Task: estimate the HSE06 result for TiSnO<sub>3</sub> (R-3, No. 148).
Answer: computed minimum direct band gap 3.06 eV, computed band gap with SOC 2.57 eV, volumetric mass density 4.11 g/cm^3 and energy above the lowest-energy combination of other phases 7 meV atom⁻¹
Experiment gives TiSnO3 (R-3) a band gap of 1.82 eV (powder, diffuse reflectance).

Q: What does r2SCAN give for Ba<sub>4</sub>Ti<sub>6</sub>HO<sub>13</sub> (I4/mmm, No. 139)?
A: The surface energy γ of the lowest-energy face in its most stable termination is 0.40 J/m² and the work function Φ for the most stable facet and termination is 0.83 eV.

Q: What does HSEsol give for Ge<sub>3</sub>Sb<sub>2</sub>O<sub>9</sub> (P6<sub>3</sub>/m, No. 176)?
A: The average volume per atom is 15 Å³ per atom.
Experimentally, Ge3Sb2O9 (P63/m) has a volume of 14.83 Å³/atom (diffraction).

Q: What does a learned potential, on a structure that the potential relaxed and DFT didn't give for La<sub>2</sub>Ir (Pnnm, No. 58)?
A: The V<sub>MLIP</sub> (MLIP-relaxed geometry, not DFT-relaxed) is 32.59 Å³ per atom, the MLFF formation energy E<sub>form</sub> of the MLFF-optimised structure without DFT re-optimisation is -0.492 eV per atom and the machine-learned force field energy above the hull of competing phases (MLFF-optimised geometry, not optimised by DFT) is 57 meV atom⁻¹.

Task: estimate the r2SCAN result for CuTaS<sub>3</sub> (P-1, No. 2).
Answer: computed VBM–CBM gap 0.1 eV
In the lab, CuTaS3 (Pnma) shows an optical gap of 1.0 eV (roughly, at an unstated temperature, by diffuse reflectance, on a powder).

Task: estimate the r2SCAN result for CoBe<sub>4</sub>Si (F-43m, No. 216).
Answer: average volume per atom 8 Å³ per atom

Task: estimate the r2SCAN result for MgCoAlO<sub>4</sub> (Imma, No. 74).
Answer: incompressibility 207 GPa

Q: What does r2SCAN give for AlIr<sub>2</sub>O<sub>6</sub> (C2/m, No. 12)?
A: The average volume per atom is 10 Å³ per atom.